GaAsO₄ in P4̄2₁m, #113 by r2SCAN+rVV10 → atomic volume 9.4 A^3/atom [observed: GaAsO4 (P3121): volume = 13.61 Å³/atom (173 K, diffraction)]
B19 MoPt by r2SCAN+rVV10 → atomic volume 15.0 A^3/atom
Sb3TeI7 in P3m1 by r2SCAN+D4 → atomic volume 40.4 A^3/atom
B2 RuSi by GGA-PBE → atomic volume 12.7 A^3/atom